Relaxed structures from a DFT study of interstitial Ni in MgF2 (P42/mnm)

They can include metastable forms and reference structures, such as a clean host or a free molecule. Learned potentials proposed many of the starting structures, and made any amorphous part.

A periodic cell (F52Mg26Ni), relaxed in DD-RSH-CAM with forces of up to 0.13 eV/Å left:
79
Lattice="9.2388 0 -3.0447 0 4.6194 -9.1341 4.6194 9.2388 0" pbc="T T T"
F 8.351 5.512 -10.668
Mg 6.969 6.956 -10.676
F 8.326 10.13 -10.665
F 10.154 8.347 -10.637
Mg 11.514 11.524 -10.624
F 10.134 12.969 -10.635
Ni 2.321 4.609 -9.125
Mg 9.21 4.606 -9.112
Mg 4.783 4.76 -9.122
F 10.667 6.007 -9.147
F 1.383 6.132 -9.127
F 6.155 6.062 -9.128
F 3.206 7.874 -9.128
F 7.844 7.865 -9.135
Mg 4.621 9.24 -9.127
Mg 9.227 9.25 -9.124
F 6.034 10.606 -9.127
F 10.626 10.635 -9.109
F 7.877 12.328 -9.124
F 12.356 12.487 -9.094
F 5.519 3.739 -7.601
F 8.365 5.549 -7.598
Mg 11.524 6.919 -7.605
Mg 2.375 6.998 -7.553
Mg 6.966 6.964 -7.583
F 5.524 8.343 -7.597
F 10.108 8.32 -7.61
F 3.712 10.14 -7.593
F 8.322 10.139 -7.588
F 12.962 10.167 -7.602
Mg 6.861 11.486 -7.551
Mg 11.532 11.552 -7.595
F 3.968 5.774 -7.479
F 5.266 12.707 -7.477
F 3.184 3.234 -6.097
F 7.824 3.221 -6.08
Mg 4.649 4.643 -6.063
Mg 9.234 4.612 -6.082
F 6.119 6.008 -6.056
F 10.642 5.994 -6.094
F 7.839 7.865 -6.07
F 12.36 7.854 -6.11
Mg 4.617 9.236 -6.067
Mg 9.248 9.246 -6.082
F 10.658 10.638 -6.085
F 3.179 7.896 -6.03
F 6.051 10.582 -6.03
Mg 2.311 2.31 -4.559
Mg 6.95 2.308 -4.57
F 0.874 3.689 -4.554
F 5.52 3.694 -4.564
F 10.158 3.717 -4.575
F 3.736 5.548 -4.558
F 8.373 5.539 -4.556
Mg 6.956 6.941 -4.56
Mg 11.516 6.897 -4.582
F 5.506 8.313 -4.563
F 10.116 8.312 -4.566
F 12.965 10.123 -4.562
F 8.368 10.171 -4.566
F 6.124 1.375 -3.071
F 7.855 3.226 -3.057
F 3.192 3.278 -3.09
Mg 4.625 4.624 -3.054
F 6.063 5.964 -3.09
Mg 4.592 9.219 -3.058
Mg 9.271 9.255 -3.053
F 1.439 1.386 -3.021
Mg 9.253 4.611 -3.042
F 10.638 5.995 -3.03
F 12.329 7.798 -3.038
F 7.814 7.853 -3.019
Mg 13.706 9.097 -3.044
F 3.975 1.155 -1.642
Mg 2.381 2.373 -1.569
Mg 6.867 6.864 -1.567
F 5.271 8.088 -1.643
F 5.53 3.72 -1.528
F 3.719 5.518 -1.523

A periodic cell (F52Mg26Ni), relaxed in DD-RSH-CAM:
79
Lattice="9.2388 0 -3.0447 0 4.6194 -9.1341 4.6194 9.2388 0" pbc="T T T"
F 8.319 5.512 -10.65
Mg 6.959 6.969 -10.669
F 8.317 10.097 -10.679
F 10.163 12.967 -10.65
F 10.164 8.382 -10.621
Mg 11.523 11.511 -10.63
Ni 2.316 4.616 -9.126
Mg 9.22 4.612 -9.115
Mg 4.832 4.704 -9.121
F 10.658 6.02 -9.145
F 6.14 6.068 -9.124
F 1.285 6.256 -9.13
F 3.215 7.883 -9.13
F 7.847 7.862 -9.132
Mg 4.621 9.239 -9.127
Mg 9.228 9.258 -9.118
F 6.027 10.596 -9.125
F 10.629 10.646 -9.104
F 7.964 12.216 -9.122
F 12.383 12.473 -9.105
F 5.551 3.74 -7.584
F 8.356 5.545 -7.603
Mg 11.531 6.925 -7.61
Mg 2.343 7.014 -7.57
Mg 6.968 6.968 -7.582
F 5.529 8.339 -7.596
F 10.126 8.326 -7.607
F 3.716 10.139 -7.592
F 8.319 10.102 -7.568
F 12.967 10.157 -7.603
Mg 6.896 11.469 -7.565
Mg 11.551 11.544 -7.593
F 3.906 5.707 -7.525
F 5.33 12.773 -7.524
F 3.197 3.222 -6.093
F 7.832 3.216 -6.077
Mg 4.64 4.64 -6.065
Mg 9.228 4.624 -6.09
F 6.092 6.019 -6.064
F 10.636 6.009 -6.103
F 7.845 7.85 -6.062
Mg 4.622 9.233 -6.071
Mg 9.255 9.235 -6.075
F 10.65 10.643 -6.088
F 3.194 7.883 -6.044
F 6.044 10.594 -6.04
Mg 2.312 2.31 -4.56
Mg 6.931 2.315 -4.572
F 0.882 3.7 -4.56
F 5.515 3.703 -4.562
F 10.162 3.755 -4.595
F 3.728 5.543 -4.561
F 8.356 5.534 -4.559
Mg 6.95 6.934 -4.555
Mg 11.514 6.893 -4.583
F 5.514 8.316 -4.559
F 10.127 8.315 -4.561
F 12.932 10.121 -4.58
F 8.361 10.16 -4.56
F 6.098 1.388 -3.06
F 7.852 3.214 -3.061
F 3.199 3.266 -3.08
F 6.049 5.976 -3.076
F 3.149 7.841 -3.057
Mg 4.603 9.22 -3.055
F 1.426 1.399 -3.027
Mg 4.621 4.626 -3.05
Mg 9.253 4.603 -3.047
F 10.635 5.997 -3.033
F 7.824 7.84 -3.021
F 12.343 7.792 -3.041
Mg 9.262 9.248 -3.05
Mg 13.653 9.156 -3.045
F 3.913 1.088 -1.596
Mg 2.347 2.389 -1.555
F 5.333 8.152 -1.596
F 5.527 3.721 -1.528
F 3.714 5.52 -1.524
Mg 6.9 6.847 -1.55

A periodic cell (F52Mg26Ni, charge -1, net moment 1 μB), relaxed in DD-RSH-CAM:
79
Lattice="9.2388 0 -3.0447 0 4.6194 -9.1341 4.6194 9.2388 0" pbc="T T T"
Mg 6.945 6.948 -10.667
F 8.294 10.047 -10.737
F 10.191 12.982 -10.668
F 8.294 5.497 -10.635
F 10.186 8.436 -10.562
Mg 11.539 11.529 -10.632
Ni 2.314 4.62 -9.128
Mg 9.204 4.604 -9.113
Mg 4.779 4.654 -9.114
F 6.119 6.04 -9.115
F 10.633 6.023 -9.128
F 1.064 6.505 -9.132
F 3.212 7.89 -9.13
F 7.829 7.854 -9.128
Mg 4.623 9.24 -9.128
Mg 9.188 9.308 -9.118
F 6.035 10.588 -9.124
F 10.646 10.647 -9.101
F 8.2 11.974 -9.119
F 12.354 12.483 -9.078
F 8.344 5.543 -7.599
Mg 11.518 6.94 -7.631
Mg 2.306 6.979 -7.602
Mg 6.946 6.952 -7.579
F 5.528 8.336 -7.596
F 10.112 8.338 -7.615
F 3.719 10.146 -7.598
F 12.963 10.159 -7.613
Mg 6.922 11.524 -7.595
Mg 11.538 11.544 -7.587
F 5.566 3.75 -7.55
F 8.284 10.056 -7.519
F 3.966 5.773 -7.443
F 5.253 12.699 -7.441
F 3.214 3.223 -6.066
F 7.839 3.214 -6.076
Mg 9.233 4.639 -6.094
Mg 4.643 4.652 -6.05
F 10.631 6.035 -6.112
F 7.85 7.824 -6.054
F 3.181 7.891 -6.056
F 12.357 7.857 -6.135
Mg 4.622 9.238 -6.081
Mg 9.248 9.22 -6.07
F 10.643 10.644 -6.087
F 6.119 6.006 -6.033
F 6.057 10.592 -6.045
Mg 2.311 2.311 -4.561
Mg 6.945 2.314 -4.576
F 0.88 3.708 -4.556
F 5.52 3.702 -4.553
F 10.196 3.804 -4.644
F 8.367 5.522 -4.552
Mg 11.536 6.908 -4.588
F 5.516 8.31 -4.58
F 10.137 8.317 -4.565
F 12.919 10.11 -4.61
F 8.363 10.152 -4.563
F 3.727 5.551 -4.541
Mg 6.961 6.92 -4.534
F 1.409 1.399 -3.053
F 6.124 1.379 -3.085
F 7.839 3.211 -3.064
F 3.188 3.267 -3.076
F 6.064 5.968 -3.064
Mg 4.598 9.209 -3.07
Mg 13.71 9.192 -3.051
Mg 9.276 9.257 -3.052
Mg 4.623 4.623 -3.04
Mg 9.29 4.556 -3.047
F 10.653 6.005 -3.037
F 7.849 7.838 -3.039
F 12.362 7.815 -3.05
F 3.982 1.154 -1.67
F 5.264 8.075 -1.688
Mg 2.322 2.342 -1.528
F 5.525 3.712 -1.523
F 3.715 5.522 -1.525
Mg 6.936 6.89 -1.516

A periodic cell (F52Mg26Ni, charge -2), relaxed in DD-RSH-CAM:
79
Lattice="9.2388 0 -3.0447 0 4.6194 -9.1341 4.6194 9.2388 0" pbc="T T T"
F 8.145 9.925 -10.931
F 8.328 5.502 -10.689
Mg 6.942 6.914 -10.673
F 10.204 12.961 -10.727
F 10.149 8.476 -10.588
Mg 11.568 11.532 -10.645
F 8.557 11.456 -9.281
Mg 4.603 4.475 -9.171
Mg 9.074 9.518 -9.181
Mg 9.196 4.639 -9.131
F 6.061 5.995 -9.136
F 10.614 6.086 -9.127
F 1.26 6.426 -9.1
F 3.25 7.931 -9.136
F 7.791 7.86 -9.141
Mg 4.682 9.267 -9.15
F 6.067 10.613 -9.132
F 10.81 10.573 -9.113
F 12.353 12.515 -9.081
Ni 2.314 4.76 -8.735
Mg 7.057 11.705 -7.688
F 5.547 3.742 -7.551
F 8.335 5.545 -7.609
Mg 6.912 6.934 -7.609
Mg 11.498 6.989 -7.635
Mg 2.33 7.115 -7.555
F 5.529 8.345 -7.596
F 10.088 8.37 -7.629
F 3.755 10.166 -7.632
F 13.002 10.203 -7.597
Mg 11.541 11.556 -7.6
F 8.222 10.043 -7.428
F 5.219 12.726 -7.43
F 3.862 5.886 -7.344
F 7.847 3.209 -6.087
Mg 9.243 4.63 -6.108
Mg 4.608 4.676 -6.073
F 10.627 6.042 -6.116
F 7.843 7.786 -6.055
F 12.35 7.878 -6.136
Mg 9.231 9.196 -6.083
Mg 4.66 9.304 -6.092
F 10.66 10.63 -6.095
F 3.259 3.235 -5.975
F 6.098 6.007 -6.049
F 3.175 7.992 -6.016
F 6.052 10.651 -6.037
Mg 2.318 2.312 -4.562
Mg 6.954 2.288 -4.591
F 0.883 3.733 -4.563
F 5.543 3.72 -4.567
F 10.194 3.757 -4.645
F 8.363 5.503 -4.598
Mg 11.545 6.902 -4.596
F 5.525 8.343 -4.598
F 10.149 8.308 -4.583
F 8.366 10.138 -4.572
F 12.97 10.107 -4.593
F 3.708 5.578 -4.537
Mg 6.946 6.907 -4.529
F 6.106 1.373 -3.108
F 7.876 3.127 -3.107
F 3.198 3.28 -3.076
Mg 9.266 4.536 -3.092
Mg 4.644 4.648 -3.06
F 6.016 6.02 -3.098
F 10.652 6.001 -3.059
F 12.394 7.79 -3.075
F 7.866 7.852 -3.066
Mg 4.606 9.228 -3.086
Mg 9.283 9.254 -3.08
F 1.433 1.401 -3.034
F 3.945 1.14 -1.734
F 5.269 8.098 -1.734
F 5.528 3.702 -1.552
Mg 2.39 2.301 -1.517
F 3.723 5.528 -1.538
Mg 7.013 7.084 -1.405
Mg 4.613 9.063 -0.048

A periodic cell (F52Mg26Ni, charge -2), relaxed in DD-RSH-CAM with forces of up to 0.16 eV/Å left:
79
Lattice="9.2388 0 -3.0447 0 4.6194 -9.1341 4.6194 9.2388 0" pbc="T T T"
F 10.332 12.987 -10.836
F 8.361 5.492 -10.71
Mg 6.949 6.901 -10.678
Mg 11.628 11.51 -10.675
F 10.086 8.566 -10.608
F 8.713 11.549 -9.587
F 6.126 5.936 -9.155
Mg 4.698 9.269 -9.177
Mg 9.059 9.543 -9.2
Mg 4.716 13.639 -9.171
Mg 4.881 4.051 -9.136
Mg 9.163 4.675 -9.11
F 10.529 6.151 -9.117
F 7.787 7.865 -9.138
F 3.227 8.014 -9.141
F 6.113 10.59 -9.104
F 10.846 10.582 -9.094
F 12.327 12.526 -9.085
F 1.399 6.417 -9.04
Ni 2.645 4.767 -8.575
F 8.323 5.545 -7.577
Mg 6.893 6.915 -7.632
Mg 11.471 6.995 -7.634
F 5.514 8.323 -7.615
F 10.038 8.384 -7.641
F 3.787 10.163 -7.633
F 13.078 10.213 -7.602
Mg 11.649 11.492 -7.558
Mg 6.925 11.692 -7.562
Mg 2.25 7.291 -7.518
F 8.281 10.181 -7.502
F 5.739 3.654 -7.436
F 5.21 12.689 -7.328
F 3.629 6.055 -7.216
Mg 4.52 4.667 -6.166
Mg 9.242 4.628 -6.099
F 6.035 6.019 -6.093
F 10.62 6.044 -6.106
F 7.807 7.824 -6.092
F 12.317 7.908 -6.148
Mg 9.212 9.228 -6.104
Mg 4.671 9.271 -6.1
F 10.711 10.572 -6.077
F 7.919 3.16 -6.039
F 3.096 8.113 -5.965
F 6.072 10.609 -6.042
F 3.194 3.229 -5.886
Mg 6.947 2.276 -4.578
F 0.857 3.728 -4.552
F 5.527 3.713 -4.589
F 10.173 3.777 -4.605
F 8.335 5.521 -4.615
F 3.679 5.587 -4.555
Mg 6.912 6.915 -4.574
Mg 11.549 6.926 -4.601
F 5.517 8.334 -4.604
F 10.125 8.319 -4.591
F 8.337 10.136 -4.585
F 12.998 10.078 -4.556
Mg 2.283 2.295 -4.515
F 6.055 1.4 -3.099
F 7.881 3.11 -3.112
F 3.168 3.302 -3.061
Mg 4.631 4.64 -3.101
Mg 9.192 4.594 -3.103
F 6.01 6 -3.142
F 10.638 6.01 -3.065
F 12.469 7.746 -3.089
F 7.852 7.829 -3.086
Mg 4.602 9.223 -3.071
Mg 9.242 9.267 -3.079
F 1.394 1.419 -3.014
F 3.767 1.079 -1.759
F 8.01 5.236 -1.779
F 5.273 8.025 -1.803
F 5.516 3.688 -1.565
F 3.741 5.546 -1.562
Mg 2.368 2.375 -1.512
Mg 6.966 7.017 -1.467

A periodic cell (F52Mg26Ni, charge +4), relaxed in DD-RSH-CAM with forces of up to 0.29 eV/Å left:
79
Lattice="9.2388 0 -3.0447 0 4.6194 -9.1341 4.6194 9.2388 0" pbc="T T T"
Mg 11.512 11.426 -10.654
F 10.27 13.038 -10.748
F 8.279 5.545 -10.554
Mg 6.983 7.164 -10.573
F 10.136 8.389 -10.643
F 8.31 10.057 -10.613
Mg 9.456 4.467 -9.341
Ni 2.247 4.571 -9.169
Mg 5.032 4.642 -9.169
F 10.645 6.033 -9.188
F 1.397 6.085 -9.167
F 7.894 12.387 -9.175
F 12.492 12.504 -9.182
F 6.07 6.188 -9.082
F 3.243 7.805 -9.116
Mg 9.306 9.24 -9.082
Mg 4.559 9.307 -9.133
F 6.029 10.654 -9.134
F 10.609 10.721 -9.108
F 7.886 7.87 -9.021
F 3.428 5.316 -7.948
F 1.234 3.751 -7.789
F 8.305 5.594 -7.664
F 5.586 3.79 -7.597
Mg 6.781 7.233 -7.55
F 10.229 8.336 -7.588
F 5.469 8.515 -7.594
F 3.645 10.113 -7.577
F 8.379 10.069 -7.573
F 12.952 10.155 -7.578
Mg 11.591 11.534 -7.619
Mg 2.294 7.132 -7.547
Mg 6.958 11.295 -7.53
F 7.868 3.323 -6.182
F 5.963 6.068 -6.195
F 3.232 3.156 -6.127
F 10.594 6.022 -6.145
F 3.272 7.803 -6.07
F 7.885 7.807 -6.078
Mg 9.338 9.243 -6.067
F 10.647 10.736 -6.086
Mg 4.628 4.549 -6.044
Mg 9.38 4.518 -5.987
Mg 4.581 9.277 -6.027
F 5.964 10.685 -6.034
Mg 6.94 2.488 -4.671
F 12.876 10.206 -4.668
Mg 2.333 2.29 -4.563
F 0.911 3.768 -4.601
F 3.689 5.484 -4.614
F 8.312 5.473 -4.608
Mg 11.505 6.819 -4.6
Mg 6.907 6.905 -4.603
F 10.188 3.733 -4.482
F 5.535 3.753 -4.548
Mg 2.38 6.939 -4.543
F 5.558 8.368 -4.542
F 10.273 8.387 -4.515
F 8.351 10.103 -4.539
F 3.266 3.196 -3.079
F 7.855 3.191 -3.057
Mg 4.589 4.64 -3.062
F 5.962 6.018 -3.106
Mg 9.148 9.12 -3.099
Mg 12.36 9.477 -3.057
F 6.171 1.326 -2.996
F 1.438 1.454 -2.98
Mg 9.203 4.65 -3.029
F 10.57 6.024 -3.05
F 7.849 7.715 -3.02
F 12.426 7.666 -3.044
F 3.293 7.788 -2.966
Mg 4.644 9.269 -3.048
Mg 2.362 2.488 -1.572
Mg 6.903 6.686 -1.612
F 5.527 3.787 -1.509
F 3.648 5.459 -1.539
F 5.869 8.458 -1.355
F 3.546 0.724 -1.325

A periodic cell (F52Mg26Ni, charge +3, net moment 1 μB), relaxed in DD-RSH-CAM:
79
Lattice="9.2388 0 -3.0447 0 4.6194 -9.1341 4.6194 9.2388 0" pbc="T T T"
F 10.257 13.016 -10.751
F 10.144 8.409 -10.673
Mg 11.562 11.389 -10.651
F 8.267 5.589 -10.568
Mg 6.986 7.158 -10.58
F 8.316 10.081 -10.637
Mg 5.029 4.635 -9.171
F 1.38 6.116 -9.168
F 10.68 6.08 -9.199
F 12.477 12.466 -9.221
Ni 2.212 4.591 -9.139
Mg 9.291 4.662 -9.141
F 6.055 6.173 -9.147
F 3.223 7.811 -9.139
F 7.894 7.902 -9.077
Mg 4.635 9.228 -9.112
Mg 9.295 9.247 -9.094
F 6.043 10.641 -9.115
F 10.619 10.701 -9.12
F 7.862 12.401 -9.147
F 3.426 5.341 -7.947
F 1.211 3.813 -7.739
F 8.338 5.552 -7.657
F 5.555 3.768 -7.601
Mg 6.999 6.997 -7.57
F 5.576 8.37 -7.599
F 10.231 8.364 -7.595
F 3.71 10.055 -7.586
F 8.378 10.108 -7.585
F 12.966 10.135 -7.616
Mg 11.612 11.543 -7.634
Mg 2.304 7.151 -7.543
Mg 6.939 11.34 -7.51
F 7.852 3.267 -6.159
F 3.25 3.161 -6.111
Mg 9.217 4.678 -6.139
F 5.955 6.046 -6.149
F 10.634 6.041 -6.123
F 3.296 7.803 -6.064
Mg 4.661 9.209 -6.054
Mg 9.316 9.241 -6.074
F 10.646 10.716 -6.098
Mg 4.642 4.555 -6.034
F 7.886 7.834 -6.039
F 6.005 10.636 -6.027
Mg 6.932 2.47 -4.673
F 12.873 10.189 -4.662
Mg 2.316 2.314 -4.557
F 0.935 3.745 -4.597
F 10.116 3.799 -4.591
F 3.69 5.489 -4.603
F 8.27 5.513 -4.589
Mg 11.521 6.805 -4.596
Mg 6.892 6.916 -4.602
F 5.525 3.737 -4.53
Mg 2.351 6.938 -4.546
F 5.559 8.357 -4.513
F 10.264 8.38 -4.511
F 8.357 10.12 -4.527
F 3.269 3.192 -3.064
F 7.85 3.192 -3.07
Mg 4.578 4.647 -3.053
Mg 9.197 4.658 -3.074
F 5.949 6.031 -3.086
Mg 9.145 9.124 -3.093
Mg 4.627 9.281 -3.058
F 6.177 1.309 -3.012
F 1.429 1.44 -2.981
F 10.59 6.011 -3.045
F 7.827 7.736 -3.004
F 12.432 7.657 -3.043
F 3.301 7.795 -2.966
Mg 12.38 9.464 -3.042
Mg 2.279 2.54 -1.59
Mg 6.894 6.702 -1.597
F 5.54 3.779 -1.536
F 3.682 5.451 -1.503
F 3.526 0.709 -1.311
F 5.84 8.459 -1.323

A periodic cell (F52Mg26Ni, charge +3, net moment 3 μB), relaxed in DD-RSH-CAM:
79
Lattice="9.2388 0 -3.0447 0 4.6194 -9.1341 4.6194 9.2388 0" pbc="T T T"
F 10.255 13.027 -10.754
F 10.16 8.418 -10.668
F 8.26 5.578 -10.58
Mg 6.979 7.154 -10.578
F 8.322 10.064 -10.637
Mg 11.563 11.389 -10.648
Mg 5.01 4.612 -9.154
F 10.678 6.077 -9.206
F 1.38 6.204 -9.161
F 12.475 12.473 -9.22
Ni 2.159 4.589 -9.147
Mg 9.269 4.681 -9.125
F 6.049 6.155 -9.149
F 3.242 7.829 -9.145
F 7.892 7.894 -9.077
Mg 4.641 9.238 -9.113
Mg 9.306 9.235 -9.094
F 6.052 10.639 -9.112
F 10.625 10.699 -9.117
F 7.9 12.361 -9.146
F 3.447 5.339 -7.924
F 1.224 3.822 -7.764
F 5.566 3.759 -7.587
F 8.331 5.56 -7.649
Mg 6.988 6.998 -7.569
Mg 2.318 7.152 -7.553
F 5.576 8.37 -7.6
F 10.236 8.353 -7.594
F 3.715 10.062 -7.585
F 8.396 10.088 -7.58
F 12.973 10.142 -7.617
Mg 11.614 11.543 -7.63
Mg 6.98 11.328 -7.522
F 7.855 3.269 -6.156
F 3.249 3.161 -6.114
Mg 9.213 4.686 -6.136
F 5.954 6.047 -6.146
F 10.636 6.042 -6.124
F 3.296 7.809 -6.064
Mg 4.665 9.215 -6.056
Mg 9.325 9.23 -6.07
F 10.655 10.707 -6.092
Mg 4.633 4.564 -6.04
F 7.886 7.832 -6.037
F 6.016 10.639 -6.043
Mg 6.931 2.476 -4.673
F 12.868 10.182 -4.65
Mg 2.311 2.315 -4.559
F 0.927 3.75 -4.601
F 10.114 3.821 -4.598
F 3.691 5.492 -4.601
F 8.268 5.516 -4.585
Mg 11.527 6.802 -4.598
Mg 2.354 6.935 -4.551
Mg 6.889 6.915 -4.601
F 5.521 3.738 -4.537
F 5.559 8.359 -4.516
F 10.273 8.382 -4.503
F 8.355 10.118 -4.528
F 3.264 3.195 -3.063
F 7.846 3.191 -3.068
Mg 4.582 4.645 -3.055
Mg 9.199 4.654 -3.072
F 5.959 6.022 -3.084
Mg 9.137 9.119 -3.096
Mg 4.624 9.279 -3.059
F 6.151 1.321 -3.012
F 1.426 1.446 -2.975
F 10.593 6.013 -3.044
F 7.834 7.729 -3.009
F 12.435 7.657 -3.041
F 3.296 7.798 -2.969
Mg 12.328 9.46 -3.044
Mg 2.267 2.561 -1.583
Mg 6.915 6.693 -1.595
F 5.544 3.781 -1.535
F 3.688 5.456 -1.507
F 5.829 8.428 -1.371
F 3.475 0.678 -1.283

A periodic cell (F52Mg26Ni), relaxed in HSE06 with forces of up to 0.11 eV/Å left:
79
Lattice="9.2388 0 -3.0447 0 4.6194 -9.1341 4.6194 9.2388 0" pbc="T T T"
F 8.347 5.526 -10.663
Mg 6.965 6.955 -10.673
F 8.319 10.134 -10.664
F 10.162 8.344 -10.635
Mg 11.517 11.524 -10.627
F 10.136 12.954 -10.637
F 10.662 5.988 -9.154
Ni 2.314 4.616 -9.127
Mg 9.21 4.61 -9.114
Mg 4.774 4.739 -9.12
F 6.143 6.057 -9.126
F 1.31 6.156 -9.13
F 3.209 7.871 -9.129
F 7.854 7.863 -9.134
Mg 4.621 9.239 -9.127
Mg 9.229 9.25 -9.124
F 6.033 10.608 -9.126
F 10.618 10.635 -9.107
F 7.938 12.316 -9.123
F 12.371 12.492 -9.099
F 5.521 3.724 -7.595
F 8.358 5.553 -7.597
Mg 11.523 6.918 -7.61
Mg 2.364 6.982 -7.564
Mg 6.964 6.962 -7.582
F 5.532 8.334 -7.598
F 10.117 8.316 -7.611
F 3.706 10.146 -7.594
F 8.315 10.144 -7.589
F 12.958 10.174 -7.607
Mg 6.873 11.502 -7.56
Mg 11.535 11.552 -7.595
F 3.947 5.764 -7.499
F 5.288 12.716 -7.502
F 7.834 3.223 -6.08
F 3.191 3.252 -6.101
Mg 4.648 4.638 -6.061
Mg 9.233 4.612 -6.082
F 6.108 5.998 -6.055
F 10.634 5.993 -6.099
F 7.847 7.867 -6.066
F 12.373 7.862 -6.11
Mg 4.618 9.234 -6.072
Mg 9.249 9.247 -6.082
F 10.648 10.636 -6.085
F 3.186 7.894 -6.036
F 6.047 10.581 -6.034
Mg 2.312 2.31 -4.56
Mg 6.947 2.308 -4.57
F 0.883 3.684 -4.559
F 5.523 3.686 -4.558
F 10.166 3.714 -4.575
F 8.364 5.543 -4.554
F 3.726 5.553 -4.559
Mg 6.959 6.941 -4.555
Mg 11.518 6.898 -4.583
F 5.517 8.307 -4.562
F 10.124 8.306 -4.568
F 12.962 10.136 -4.569
F 8.36 10.176 -4.561
F 6.111 1.368 -3.066
F 7.863 3.225 -3.058
F 3.196 3.279 -3.086
F 6.057 5.966 -3.085
Mg 4.595 9.222 -3.059
Mg 9.272 9.25 -3.051
F 1.433 1.369 -3.019
Mg 4.625 4.625 -3.048
Mg 9.252 4.61 -3.041
F 10.628 5.997 -3.031
F 12.34 7.803 -3.039
F 7.82 7.872 -3.011
Mg 13.709 9.12 -3.045
F 3.955 1.144 -1.619
Mg 2.37 2.358 -1.561
Mg 6.879 6.878 -1.556
F 5.295 8.097 -1.621
F 5.537 3.714 -1.527
F 3.711 5.526 -1.522

A periodic cell (F52Mg26Ni, charge -2), relaxed in HSE06:
79
Lattice="9.2388 0 -3.0447 0 4.6194 -9.1341 4.6194 9.2388 0" pbc="T T T"
F 8.041 9.899 -10.878
F 10.378 13.068 -10.839
F 8.338 5.52 -10.691
Mg 6.946 6.915 -10.67
Mg 11.61 11.547 -10.659
F 10.113 8.471 -10.612
F 8.854 11.607 -9.553
Mg 4.743 4.323 -9.232
Mg 4.683 9.259 -9.164
Mg 9.1 9.531 -9.206
Mg 4.731 13.7 -9.164
F 7.68 3.323 -9.058
Mg 9.166 4.655 -9.121
F 6.056 5.952 -9.133
F 10.577 6.078 -9.134
F 1.231 6.324 -9.115
F 3.212 7.934 -9.128
F 7.797 7.868 -9.125
F 10.906 10.483 -9.103
F 6.104 10.581 -9.111
Ni 2.517 4.627 -8.617
F 10.052 8.363 -7.653
F 8.329 5.564 -7.586
Mg 6.896 6.925 -7.613
Mg 11.477 6.982 -7.634
Mg 2.27 7.113 -7.564
F 5.506 8.316 -7.603
F 3.77 10.171 -7.65
F 13.038 10.235 -7.593
Mg 11.557 11.532 -7.586
Mg 6.923 11.687 -7.583
F 5.582 3.717 -7.517
F 8.269 10.172 -7.516
F 3.787 5.9 -7.365
F 5.14 12.654 -7.389
F 7.86 3.212 -6.076
Mg 9.238 4.629 -6.095
Mg 4.568 4.661 -6.093
F 6.063 6.001 -6.057
F 10.62 6.033 -6.107
F 7.81 7.836 -6.071
F 12.342 7.902 -6.148
Mg 9.207 9.227 -6.112
Mg 4.634 9.283 -6.098
F 10.658 10.609 -6.092
F 3.14 8.003 -6.019
F 6.06 10.611 -6.036
F 3.23 3.231 -5.917
Mg 6.954 2.293 -4.586
F 0.865 3.712 -4.558
F 5.543 3.721 -4.578
F 10.188 3.755 -4.616
F 8.345 5.535 -4.594
Mg 11.548 6.924 -4.591
F 5.513 8.333 -4.601
F 10.136 8.313 -4.612
F 12.969 10.114 -4.583
F 8.337 10.15 -4.581
Mg 2.291 2.302 -4.522
F 3.678 5.588 -4.546
Mg 6.922 6.925 -4.525
F 6.062 1.415 -3.112
F 7.887 3.137 -3.106
Mg 4.64 4.649 -3.068
Mg 9.221 4.586 -3.083
F 5.993 6.03 -3.093
F 12.463 7.793 -3.107
F 7.872 7.867 -3.057
Mg 4.594 9.228 -3.077
Mg 9.28 9.267 -3.1
F 1.421 1.382 -3.003
F 3.191 3.279 -3.049
F 10.626 6.02 -3.043
F 3.886 1.077 -1.69
F 5.309 8.109 -1.735
F 5.514 3.676 -1.551
Mg 2.375 2.302 -1.497
F 3.711 5.531 -1.537
Mg 7.039 7.141 -1.347
